Compound; Space group; Case; Theory; Remark; Result; experiment
LaPtSbO6; P312; (11-20) surface, 10.5 Å film; vdW-DF2; doubtful: it includes the strain energy of another functional's geometry; surface energy per unit area 1.44 J/m2; -
BaMg2AgGe; I4mm, tetragonal; germanium-site tin, 1 out of 5; hybrid DFT (HSE06); -; DOS within ~0.4 eV of E_F 0.368 states/eV per atom; -
TlSe-type InTe; -; -; DFT-PBEsol; -; K_0 27 GPa; bulk modulus 28.7 GPa (high-pressure diffraction)
Sc2Rh3Ga; P-3m1, trigonal; -; MS0; -; DOS within ~0.4 eV of E_F 0.246 states/eV per atom; -
BaAgTeF; P4/nmm, tetragonal; silver-site cadmium, 12.5% Cd doping; DFT-PBEsol; -; calculated energy separation between the highest filled and lowest empty states 0.000 eV; -
Al2NP; R3m, rhombohedral; (11-20) facet, 5.2 Å thick film; LAK; -; calculated band gap E_g 1.38 eV; -
HfPdAu2; Pmmn; (001) surface, 20.0 Å film; BLYP; -; work function φ 4.29 eV; -
Sc6RuGe2; P-62m, hexagonal; -; PET-MAD-S 1.6 (machine-learned potential); -; ΔH_f -0.69 eV per atom; -
LaPtGeSi; P2_1/m, monoclinic; (010) facet, 13.0 Å thick film; DFT (r2SCAN); -; DOS within ~0.2 eV of E_F 0.413 states/eV per atom; -
Nb2Ni9Cu; P4/mmm, tetragonal; copper-site gold, 1 out of 4; DFT (LDA); -; DOS within ~0.4 eV of E_F 0.625 states/eV per atom; -
K2NaZnF6; I4/m, tetragonal; zinc-site aluminum, 1 out of 4; DFT-PBEsol; -; DOS within ~0.4 eV of E_F 0.540 states/eV per atom; -
Ac2SH4; R-3m, rhombohedral; neutral sulfur-site vacancy, supercell of 49 atoms; hybrid DFT (HSE06); -; "calculated widest DOS gap near the Fermi level E_F 1.989 eV; calculated energy separation between the highest filled and lowest empty states 1.229 eV"; -
anti-CdI2-type Ti2O; P-3m1, trigonal; oxygen-site fluorine, 1 out of 9; DFT (r2SCAN); -; "lattice parameter a 2.955 angstrom; length of lattice vector c 4.844 angstrom; ⟨d⟩ from the doped site to its 6 NNs 2.225 angstrom; change in average atomic volume 0.853 %"; -
Ba2Au; Fd-3m, cubic; (001) facet, 9.9 Å thick film; v2-sregTM; -; calculated band gap E_g 0.00 eV; -
Ba2ThCu2S5; C2/m, monoclinic; (010) facet, 8.1 Å thick film; N12; -; electron affinity 2.66 eV; -
Co2Pd2Ni3; Imm2, orthorhombic; (100) facet, 3.9 Å thick film; DFT (r2SCAN); -; "DOS within ~0.2 eV of E_F 0.912 states/eV per atom; spin polarization near the Fermi level -64.78 %; largest on-site spin moment 2.232 Bohr magnetons"; -
Li4Sr3Ge2N6; C2/m, monoclinic; nitrogen-site phosphorus (5-fold site), 1 out of 18; DFT (r2SCAN); -; ΔE_sub 0.44 eV; -
TaMoSi; Ima2; (010) surface, 6.0 Å film; DFT (r2SCAN); -; DOS within ~0.2 eV of E_F 0.706 states/eV per atom; -
BaMgAg; P4/nmm, tetragonal; neutral silver-site vacancy, supercell of 24 atoms; r2SCAN+D4; -; DOS within ~0.4 eV of E_F 0.744 states/eV per atom; -
AgGeSiP3; Cm, monoclinic; -; r2SCAN+SOC; -; DOS within ~0.2 eV of E_F 0.051 states/eV per atom; -
TiMnRhCo; F-43m, cubic; -; DFT (r2SCAN); -; calculated band gap E_g 0.00 eV; -
GeSiO4; Cc; -; DFT-PBEsol; doubtful; hole effective mass (harmonic mean over directions) 7.115 m_e; -
YFe6Ga6; Immm, orthorhombic; neutral yttrium-on-iron antisite defect (site 2 of 2), supercell of 26 atoms; DFT (r2SCAN); -; "DOS within ~0.4 eV of E_F 0.502 states/eV per atom; spin polarization near the Fermi level -18.96 %; total spin magnetic moment of the cell 23 Bohr magnetons; largest on-site spin moment 2.512 Bohr magnetons"; -
HAlTeO5; C2/c; -; SCAN+rVV10; -; ΔH_f -1.71 eV per atom; -
SnPb3Se2Te2; Imm2, orthorhombic; -; hybrid DFT (HSE06); -; calculated band gap E_g 0.31 eV; -
Zn8SSe7; P3m1, trigonal; neutral selenium-site vacancy (site 7 of 7), vs. pure elements, 48 atoms/cell; PET-OMat-S (machine-learned potential); -; ΔE_f 3.43 eV; -
SiO2; Pnnm, orthorhombic; oxygen-site nitrogen (site 1 of 3), 3.12% N doping; r2SCAN+D4; -; "total spin magnetic moment of the cell 1 Bohr magnetons; largest on-site spin moment 0.611 Bohr magnetons"; -
Sr2SnO2S2; C2/m; (010) surface, 7.6 Å film; DFT (r2SCAN); -; surface energy per unit area 0.79 J/m2; -
Nb2WMo3; Cmmm, orthorhombic; neutral tungsten-site vacancy, supercell of 36 atoms; DFT (r2SCAN); -; DOS within ~0.4 eV of E_F 0.632 states/eV per atom; -
Ba4SiGe3N8; P-4, tetragonal; -; hybrid DFT (HSE06); -; volume 15.3 Å3/atom; -
Pt3AgCu2Al2; Pmmm, orthorhombic; copper-site cadmium, 1 out of 8; DFT-PBEsol; -; ΔE_sub 0.60 eV; -
Cs2Y2S3Te; P3m1, trigonal; -; hybrid DFT (HSE06); -; electron effective mass 0.48 m_e; -